With PBEsol+DMFT, we obtain for S substituting for N in Fe6Ga2N in P4/mmm (1 in 4) a largest persistent d-electron local moment in the paramagnet of 1.900 Bohr magnetons and a highest instantaneous on-site magnetic moment of the d electrons of 2.410 Bohr magnetons.
Calculations on a substitutional silver impurity at the molybdenum site in β-MoB2 in No. 166 (1 in 8) with r2SCAN+SOC yield a density of states within about 0.4 eV of the Fermi energy of 0.304 states/eV per atom.
With EAM (force field), we obtain for the (110) cubic TiMo2Al surface in No. 216 (4.4 Å film) a surface energy per unit area of 1.51 J/m2.
With LDA, we obtain for the (0001) hexagonal Mn surface in No. 194 (15.9 Å film) a density of states within about 0.2 eV of the Fermi energy of 1.190 states/eV per atom.
With HISS, we obtain for the (001) monoclinic PbO2 surface in No. 12 (8.4 Å film) (remark: doubtful: it includes the strain energy of another functional's geometry) a surface energy per unit area of 0.94 J/m2.
With PBEsol, we obtain for a neutral Ga-on-Al antisite in ScGa2AlN4 in Amm2 (32-atom cell) a calculated widest DOS gap near the Fermi level E_F of 2.303 eV and a calculated E_gap (HOMO-LUMO) of 2.303 eV.
With HSE06, we obtain for the (100) tetragonal CaMgZn2Al surface in No. 119 (12.6 Å film) a calculated bandgap energy of 0.00 eV.
Calculations on a sheet of Zr3VTe8 in R-3m (1 layer) with rVV10 yield a cleavage energy E_cl of 0.39 J/m2.
With HSE06, we obtain for the (100) surface of CdHgOSe in Pca21 (16.7 Å film) a calculated smallest direct gap of 0.889 eV.
With r2SCAN+SOC, we obtain for an atomically thin sheet of Sn2PtS4Se2 a calculated widest DOS gap near the Fermi level E_F of 1.388 eV and a calculated E_gap (HOMO-LUMO) of 1.388 eV.
With PBEsol, we obtain for orthorhombic CuTa2O6 in No. 71 (remark: doubtful: the moment doesn't fit the electron count, so bands are partly filled on this k-mesh) a calculated widest DOS gap near the Fermi level E_F of 1.102 eV and a calculated E_gap (HOMO-LUMO) of 0.000 eV. Experimentally, CuTa2O6 (phase not stated) has a band gap of 2.4 eV (approximate).
Calculations on Cr substituting for V in VMo3 in Fm-3m (1 in 8) with r2SCAN yield a substitution energy E_sub of 0.90 eV.
With PET-OMat-S (machine-learned potential), we obtain for neutral xenon in an interstitial position in tetragonal EuNiGe3 in No. 107 (25-atom cell, from the pure elements) a formation energy of 7.80 eV.
With r2SCAN+SOC, we obtain for As substituting for Ge (next to 3 Ge, 5 Mo and 2 Si) in Mo3Ge4Si2 in C2/m (1 in 12) a density of states within about 0.4 eV of the Fermi energy of 0.186 states/eV per atom.
Calculations on a substitutional bismuth impurity at the scandium site in rhombohedral YScO2 in No. 166 (1 in 7) with r2SCAN yield a lattice parameter a of 3.528 Å, a cell length c of 18.69 Å, an average of the 2 shortest interatomic distances from the doping site of 2.387 Å and a ΔV/V (per-atom volumes) of 0.536 %.
Calculations on trigonal ZrTaSe2Te2 in No. 164 with optB88-vdW yield a density of states within about 0.4 eV of the Fermi energy of 0.399 states/eV per atom.
Calculations on the (001) monoclinic Pd2AsSe surface in No. 14 (14.2 Å film) with r2SCAN+rVV10 yield a work function of 5.10 eV.
With PBEsol, we obtain for the (010) surface of La2AlSi in Pmc21 (12.1 Å film) a surface energy per unit area of 1.17 J/m2.
Calculations on tetragonal Ga4As2PBi in No. 111 with GFN1-xTB (tight binding) yield an incompressibility of 51 GPa.
With r2SCAN, we obtain for a substitutional chlorine impurity at the oxygen site (site 1 of 3) in tetragonal Ba2CuSi2O7 in No. 113 (1 in 28) a lattice parameter a of 8.409 Å, a cell length c of 5.354 Å, an average of the 2 shortest interatomic distances from the doping site of 2.264 Å and a ΔV/V (per-atom volumes) of 3.234 %.
Calculations on ilmenite-type NiTiO3 with HSE06 yield a calculated widest DOS gap near the Fermi level E_F of 3.914 eV, a calculated E_gap (HOMO-LUMO) of 3.914 eV and a maximum site-projected spin moment of 1.713 Bohr magnetons. When it is measured, the ordered moment is 2.25 μB (powder, for Ni, neutron diffraction).
With PBEsol, we obtain for a substitutional aluminum impurity at the silicon site (next to 1 Ir, 7 Nb and 1 Si) in monoclinic Nb2IrSi2 in No. 12 (1 in 12) a density of states within about 0.4 eV of the Fermi energy of 0.476 states/eV per atom.
Calculations on triclinic BeCd3HgS5 in No. 1 with r2SCAN yield a CBM effective mass of 0.17 mₑ.
Calculations on P substituting for O (site 2 of 3) in Sr3Hf2O7 in Ccce (1 in 14) with MVS yield a calculated widest DOS gap near the Fermi level E_F of 3.657 eV and a calculated E_gap (HOMO-LUMO) of 0.000 eV.
Calculations on rhombohedral Pu2Zn3Ga in No. 166 with HSE06 yield a calculated bandgap energy of 0.00 eV.
Calculations on orthorhombic PtNiCu3 in No. 44 with r2SCAN yield a ΔH_f of -0.03 eV per atom.
With r2SCAN, we obtain for a neutral vacant molybdenum site (next to 2 S and 4 Se) in monoclinic Mo3VS6Se2 in No. 8 (24-atom cell) (remark: doubtful: the cell, or its vacuum, may be too small for this result) a density of states within about 0.4 eV of the Fermi energy of 0.395 states/eV per atom.
With r2SCAN+rVV10, we obtain for a substitutional aluminum impurity at the cobalt site in β-CoGa (1 in 16) (remark: doubtful: the cell isn't fully relaxed) a substitution energy E_sub of 0.45 eV.
Calculations on the (10-10) hexagonal Ti3Nb3GeSi2 surface in No. 189 (11.8 Å film) with SG4 yield a calculated bandgap energy of 0.00 eV.
With r2SCAN, we obtain for the (100) surface of In2MnTeO8 in Cmmm (9.9 Å film) a maximum site-projected spin moment of 2.656 Bohr magnetons.
Calculations on AlB2-type BaGa2 in No. 191 with PET-OMAD-S (machine-learned potential) yield a mean atomic volume of 28.0 Å3/atom.
Calculations on orthorhombic Ag2GeS2Se in No. 36 with r2SCAN+D3(BJ) yield a CBM effective mass of 0.14 mₑ.